Simulation summary

Task: estimate the r2SCAN+D4 result for AlGePo in R-3m, #166.
Answer: magnetic moment 0.00 μB per atom

Q: What does r2SCAN+rVV10 give for KAsBr4 in C2/c, #15?
A: The magnetic moment is 0.00 μB per atom.

Task: estimate the r2SCAN result for VFe4 in Fmmm.
Answer: magnetic moment 0.00 μB per atom

Task: estimate the r2SCAN result for CsLu2Cu3Se5 in Cmcm, #63.
Answer: magnetic moment 0.00 μB per atom

Q: What does r2SCAN give for BiMg2O4 in Fd-3m, #227?
A: The magnetic moment is 0.00 μB per atom.

Task: estimate the vdW-DF-cx result for Nb3Te2 in I4/mmm, #139.
Answer: magnetic moment 0.00 μB per atom

Q: What does r2SCAN give for Y2PdAl in P4/mmm?
A: The magnetic moment is 0.00 μB per atom.

Task: estimate the r2SCAN result for Mg32MoPt16Sn15 in P1, #1.
Answer: magnetic moment 0.00 μB per atom

Task: estimate the HSE06 result for Zn15SnTa8N24 in P1, #1.
Answer: magnetic moment 0.00 μB per atom

Q: What does r2SCAN give for boron monoselenide (BSe) in R-3m, #166?
A: The magnetic moment is 0.00 μB per atom.

Q: What does r2SCAN+rVV10 give for wurtz-kesterite Li2ZnSnS4?
A: The magnetic moment is 0.00 μB per atom.

Q: What does r2SCAN give for Y6Bi17TcO36 in P1, #1 (remark: the magnetic order is undecided)?
A: The magnetic moment is 0.07 μB per atom.

Task: estimate the r2SCAN result for MgAg3Al in P4/mmm, #123.
Answer: magnetic moment 0.00 μB per atom

Q: What does r2SCAN give for Sr12LaCu12Sc11Se36 in C2/m, #12?
A: The magnetic moment is 0.00 μB per atom.

Task: estimate the r2SCAN result for L21 Pd2MnSb.
Answer: magnetic moment 1.13 μB per atom
When it is measured, the saturation moment per atom is 1.1 μB (powder).

Q: What does r2SCAN give for Ti4Cr2Ge5 in Ibam, #72?
A: The magnetic moment is 0.00 μB per atom.

Task: estimate the r2SCAN result for Cs3IrF7 in P4/mbm, #127 (remark: the magnetic order is undecided).
Answer: magnetic moment 0.09 μB per atom

Task: estimate the r2SCAN+rVV10 result for Tl2Pt2O7 pyrochlore.
Answer: magnetic moment 0.00 μB per atom

Task: estimate the HSE06+D3 result for SrBi2Se4 in R-3m.
Answer: magnetic moment 0.00 μB per atom

Task: estimate the r2SCAN result for Ni2MnTe3 in P21/m (remark: the magnetic order is undecided).
Answer: magnetic moment 0.00 μB per atom

Q: What does r2SCAN give for Zr3SnO8 in P2?
A: The magnetic moment is 0.00 μB per atom.

Q: What does r2SCAN+U give for Sr8CaCu7F32 in Immm, #71 (remark: the magnetic order is undecided)?
A: The magnetic moment is 0.02 μB per atom.

Task: estimate the PBEsol result for ScTiAs in P4/nmm, #129.
Answer: magnetic moment 0.00 μB per atom

Q: What does r2SCAN give for CaPtO3 in Cmcm, #63?
A: The magnetic moment is 0.00 μB per atom.

Task: estimate the r2SCAN result for PrAl2Si2 in P-3m1, #164 (remark: 4f moments left out).
Answer: magnetic moment 0.00 μB per atom

Q: What does r2SCAN+U give for Cr8O21 in P-1, #2?
A: The magnetic moment is 0.00 μB per atom.

Q: What does HSE06 give for Sr5Ti2N6 in C2/c?
A: The magnetic moment is 0.00 μB per atom.

Task: estimate the r2SCAN+rVV10 result for TlCdI3 in Pnma.
Answer: magnetic moment 0.00 μB per atom

Task: estimate the r2SCAN+U result for La2NiO4 in Cmce, #64.
Answer: magnetic moment 0.00 μB per atom

Task: estimate the r2SCAN+rVV10 result for Pd2SnSb in P-6m2, #187.
Answer: magnetic moment 0.00 μB per atom

Task: estimate the r2SCAN result for Ta4Ni2C in Fd-3m, #227.
Answer: magnetic moment 0.00 μB per atom

Task: estimate the r2SCAN result for ordered Mg0.75Zn0.25S in P-43m, #215.
Answer: magnetic moment 0.00 μB per atom